DFT results

Crystal	Space group	Case	Functional	DOS near EF (about ±0.2 eV) [states/eV per atom]	Average electron speed at the Fermi level [10⁵ m/s]	Spin polarisation of the electronic states near the Fermi level [%]	Highest spin moment of any atom [μ_B]	measured
manganese bismuth	P6₃/mmc, hexagonal	-2.25% biaxial strain in (112̄0), no Poisson relaxation	revTPSS	0.519	5.134	-2.07	3.287	MnBi (P63/mmc): ordered moment 3.9 μB (for Mn, at 5 K, by neutron diffraction, on a single crystal)